First-principles data

With r2SCAN+U, we obtain for HeCoF3 [P4/mbm, No. 127] a volume of 11.2 Å³ per atom. With r²SCAN, we obtain for MgHF3·H2O [P1] a volume of 8.3 Å³ per atom. Calculations on BiSbTeS2 [P21/c, No. 14] with r2SCAN+D4 yield a volume of 28.8 Å³ per atom. With r2SCAN+U+rVV10, we obtain for Cs2NiCl5 [P4/mmm, No. 123] a volume of 31.1 Å³ per atom. With r²SCAN, we obtain for AlBN2 [P21/c] a volume of 9.6 Å³ per atom. In experiments on Cu2Se (F-43m), the volume is 16.60 Å³/atom (diffraction). With r²SCAN, we obtain for cubic copper(I) selenide [Fm-3m, No. 225] a volume of 16.1 Å³ per atom. With r2SCAN+U, we obtain for SrNi3O6 [R-3c, No. 167] a volume of 12.5 Å³ per atom. Calculations on TaMn [P4/nmm, No. 129] with r²SCAN yield a volume of 15.8 Å³ per atom. With r²SCAN, we obtain for SrLaMn2O6 [Fm-3m] a volume of 11.4 Å³ per atom. With r²SCAN, we obtain for Re3OsN [P63mc] a volume of 12.6 Å³ per atom. With r2SCAN+rVV10, we obtain for RbAu2Br7 [P-1, No. 2] a volume of 33.1 Å³ per atom. Experiment gives SrCuSn2 (Cmcm) a volume of 25.24 Å³/atom (diffraction). With PBE, we obtain for SrCuSn2 [Cmcm, No. 63] a volume of 26.1 Å³ per atom. Calculations on Li9Mn2P4Cl [I4/m, No. 87] with r2SCAN+rVV10 yield a volume of 15.6 Å³ per atom. With r²SCAN, we obtain for ZrTaTc2 [Fm-3m, No. 225] a volume of 16.7 Å³ per atom. With r²SCAN, we obtain for PoOS [P4/nmm] a volume of 16.7 Å³ per atom. Calculations on ordered BaHf0.5Ti0.5Se3 [Cm, No. 8] with r2SCAN+rVV10 yield a volume of 27.2 Å³ per atom. Experimentally, NaAlSi3O8 (P-1) has a volume of 12.69 Å³/atom (13 K, diffraction). Calculations on NaAlSi3O8 [P-4, No. 81] with r²SCAN yield a volume of 13.9 Å³ per atom. With PBE, we obtain for CaCo2Zn3 [P6/mmm, No. 191] a volume of 15.8 Å³ per atom. Calculations on RbCu2F6 [I41/amd] with r²SCAN yield a volume of 14.4 Å³ per atom. In experiments on PrAsTe (Pnma), the volume is 26.90 Å³/atom (153 K, diffraction). With PBE, we obtain for PrAsTe [Pnma] a volume of 28.0 Å³ per atom. With r2SCAN+rVV10, we obtain for CsCu3Se2 [P-3m1, No. 164] a volume of 28.5 Å³ per atom. Experimentally, ZrPt3 (Pm-3m) has a volume of 15.88 Å³/atom (diffraction). With PBE, we obtain for ZrPt3 [P63/mmc] a volume of 16.6 Å³ per atom. Calculations on Zn2GeON2 [Cmc21, No. 36] with r²SCAN yield a volume of 11.5 Å³ per atom. Calculations on Ti2TaRu4Si [P4/mmm, No. 123] with r²SCAN yield a volume of 14.2 Å³ per atom. In experiments on Y2AlSi2 (Immm), the volume is 20.17 Å³/atom (diffraction). Calculations on Y2AlSi2 [Immm, No. 71] with r²SCAN yield a volume of 20.4 Å³ per atom. With r2SCAN+rVV10, we obtain for MgZn2BeTe4 [I-42m] a volume of 27.8 Å³ per atom. With r²SCAN, we obtain for Pd5CdAs [P4/mmm, No. 123] a volume of 16.1 Å³ per atom. Calculations on Sc3AlO6 [R-3] with PBE yield a volume of 11.2 Å³ per atom. With PBE, we obtain for CeRe2CuSi2 [Cmcm, No. 63] a volume of 16.7 Å³ per atom. Calculations on HgTi2N2Cl4 [P21/c, No. 14] with r2SCAN+rVV10 yield a volume of 20.1 Å³ per atom. Calculations on Rb2NbSCl5 [Cm] with r2SCANh yield a volume of 28.2 Å³ per atom. Calculations on Cs2KScBr6 [Fm-3m, No. 225] with r²SCAN yield a volume of 38.1 Å³ per atom.